DFT results

Compound  Symmetry  Case  experimental value  Method  Remark  Volume [Å³ per atom]
MgSiF6  Fm-3m  -  -  DFT-PBEsol  -  12.4
InAlPAs  P3m1  -4.5% uniaxial strain along [1-100]  -  PET-OMat-S (machine-learned potential)  -  24.4
BeS  P-3m1  -2% isotropic strain within the (0001) plane  -  SevenNet-0+D3(BJ) (machine-learned potential)  -  15.4
Ta2GaC MAX phase  P63/mmc  -  -  r²SCAN+SOC  -  14.1
SrScAgSe3  Cmcm  -  -  MACE-MPA-0+D3(BJ) (machine-learned potential)  -  23.0
CsLuSSe  R3m  -  -  DFT-r2SCAN  -  29.6
CaC2-type SrC2  -  +1.2% isotropic strain within the (110) plane  unstrained SrC2 (I4/mmm): volume 19.09 Å³/atom (diffraction)  SevenNet-l3i5 (machine-learned potential)  -  19.7
Sr5MgSe6  C2/m  -  -  PET-MAD-S 1.6 (machine-learned potential)  -  29.1
TaWZr2C4  Pmm2  -  -  PET-OMat-S (machine-learned potential)  -  12.2
Ti5Ru3  P4/mmm  -  -  SCAN+rVV10  -  14.8
NbSi5C6  P3m1  -  -  DFT-PBEsol  -  10.9
Er3InN  Pm-3m  -  volume 21.25 Å³/atom (diffraction)  DFT-r2SCAN  -  21.7
YSH  P-6m2  -  -  DFT-r2SCAN  -  15.2
CuInGa4Te8  P-42m  -  -  SG4  -  29.7
PdAuZn  Cm  -0.75% biaxial strain in the (001) plane  -  HSEsol  -  14.8
In3GaPSb3  R3m  -  -  PET-MAD-S 1.6 (machine-learned potential)  -  31.0
Ga2SbAs  I-42d  -  -  SevenNet-l3i5 (machine-learned potential)  -  26.6
V3Mn6Al2Ga  Immm  -  -  DFT-PBEsol  doubtful  11.8
HfZrC  Pmn21  -  -  DFT-r2SCAN  -  16.8
Pd6Te3Se  R3  -  -  DFT-r2SCAN  -  20.9
MoZnAl2  I-4m2  -  -  DFT-PBEsol  -  14.4
Ti2Sn  I4/mmm  -  Ti2Sn (P63/mmc): volume 17.81 Å³/atom (diffraction)  HISS  -  17.8
Ga2Se2S3  C2/m  -  -  rVV10  -  23.5
Nb2NiSi2  P4/mbm  -  -  DFT-r2SCAN  -  14.3
In2B2N2SbAs  Cm  -  -  DFT-r2SCAN  -  16.1
Ti3RuCN3  P4mm  -  -  GFN1-xTB (tight binding)  -  9.1
antiperovskite Co3InN  -  -  -  DFT (LDA)  -  10.6
In2Ga2S2TeSe  Pm  -  -  DFT-PBEsol  -  24.3
La2Sb  P4/nmm  -  La2Sb (I4/mmm): volume 32.32 Å³/atom (diffraction)  HISS  -  33.5
BaLaCuO4  I4mm  +3% isotropic strain within the (001) plane  -  MACE-MPA-0 (machine-learned potential)  -  14.7
MgLa2GeO6  R-3  -  -  SevenNet-l3i5 (machine-learned potential)  -  12.1
Hf2SnSSe5  P3m1  ε_[11-20] = +1.6%, uniaxial  -  vdW-DF2  -  28.4